First-principles data

In3AlSb2As2 in C2 (at a pressure of 1.5 GPa) was studied in DD-r2SCANH+SOC, where its computed E_g^dir equals 0.881 eV.
Within HISS+SOC, niobium diarsenide in C2/m (remark: doubtful: the gap is so narrow that the bands may be crossed or inverted) is found to have a computed E_g^dir of 0.290 eV.
As2O3 in P31c (at 2.5 GPa) was studied in mTASK, where its computed E_g^dir equals 3.991 eV. Experimentally, As2O3 (monoclinic, P21/c) at ambient pressure has a band gap of 4.0 eV.
Within evGW@r2SCAN, RbBaAs in P63/mmc is found to have a computed E_g^dir of 1.714 eV.
silver aluminum sulfide in R-3m ((0001) biaxial strain, ε = +1%) was studied in rev-vdW-DF2, where its computed E_g^dir equals 2.193 eV. Experiment gives unstrained AgAlS2 (I-42d) a band gap of 3.13 eV (single crystal, room-temperature gap).
InGa3P2As2 in Cm was studied in DSH, where its computed E_g^dir equals 1.823 eV.
Within HSE06 hybrid DFT, Cu3Sc3SiSe8 in P-4 is found to have a computed E_g^dir of 2.530 eV.
Within HSE06 hybrid DFT, K2YBiS4 in P2/m (+0.75% strain applied along the [100] axis) is found to have a computed E_g^dir of 2.979 eV, a strain energy of 0.355 meV per atom and a tension-positive uniaxial stress of 0.572 GPa.
AlIn3GeO8 in Cm (with the lattice vectors of AlGa3GeO8) was studied in optPBE-vdW, where its computed E_g^dir equals 2.245 eV.
Within r2SCAN meta-GGA, CaCu2O4 in Pmna is found to have a computed E_g^dir of 1.186 eV.
Within DD-r2SCANH, CsKCa2Sb2 in P4mm is found to have a computed E_g^dir of 2.599 eV.
rhombohedral boron nitride (+2% strain applied along the [11-20] axis) was studied in DFT-LDA, where its computed E_g^dir equals 4.522 eV. In experiments on BN (hexagonal (layered), P63/mmc), the smallest direct gap is 6.42 eV (film, 300 K, photocurrent excitation spectroscopy).
SrGa2P2 in P63/mmc (on the lattice of SrAl2P2) was studied in evGW@r2SCAN, where its computed E_g^dir equals 1.398 eV.
Within PBE0, Ga4PAs2Sb in Pmm2 is found to have a computed E_g^dir of 1.676 eV.
Within DFT (PBEsol), CsKRbIrH6 in F-43m is found to have a computed E_g^dir of 3.057 eV.
Within HSE06 hybrid DFT, Sc3InN4 in Pmmm ((010) biaxial strain, ε = +1.2%) is found to have a computed E_g^dir of 1.786 eV.
RbKAuAs in Amm2 was studied in r2SCAN+D3(BJ), where its computed E_g^dir equals 1.201 eV.
Within LMBJ, GaAl3PAs3 in Cm (-1% biaxial strain in the (010) plane) is found to have a computed E_g^dir of 2.340 eV.
CdHgS2 in I-42d ((100) biaxial strain, ε = +1.5%) was studied in PBEsol+D3(BJ) (remark: doubtful: the gap is so narrow that the bands may be crossed or inverted), where its computed E_g^dir equals 0.090 eV.
Within DFT (PBEsol), Cs4AuAgAs2 in C2/m is found to have a computed E_g^dir of 0.887 eV.
CaInGaTe2S2 in P1 was studied in HSE06 hybrid DFT, where its computed E_g^dir equals 2.914 eV.
Within PBE0, ScInGaN3 in P3m1 is found to have a computed E_g^dir of 3.572 eV.
Within HSE06 hybrid DFT, HfSn2GeO8 in Cmmm is found to have a computed E_g^dir of 3.659 eV.
Within DD-RSH-CAM+SOC, monoclinic scandium oxyfluoride is found to have a computed E_g^dir of 8.722 eV.
Mg2ZnO3 in P4/nmm was studied in HSE06 hybrid DFT, where its computed E_g^dir equals 4.938 eV.
Within r2SCANh, AgCuGa2O4 in P-6m2 ((0001) biaxial strain, ε = -2.4%) is found to have a computed E_g^dir of 2.630 eV.
1T-platinum disulfide (shear strain of +1.5% between the [1-100] and [0001] directions) was studied in mTASK, where its computed E_g^dir equals 1.506 eV.
ScInAl2N4 in P-4m2 (at 5 GPa) was studied in HSE06 hybrid DFT, where its computed E_g^dir equals 3.403 eV.
Within HSE06@PBE, MgZn2S3 in P3m1 is found to have a computed E_g^dir of 3.533 eV.
NaTlAg2Te2 in P-3m1 was studied in HSE06 hybrid DFT, where its computed E_g^dir equals 1.079 eV.
Within r2SCAN0, Ba3CaTe4 in Cmmm (-2% biaxial strain in the (001) plane) is found to have a computed E_g^dir of 3.046 eV.
Within HSE06 hybrid DFT, ZnSiAs2 in Pna21 is found to have a computed E_g^dir of 1.898 eV. Measurements on ZnSiAs2 (I-42d) find a smallest direct gap of 2.13 eV (300 K, A transition, electroreflectance).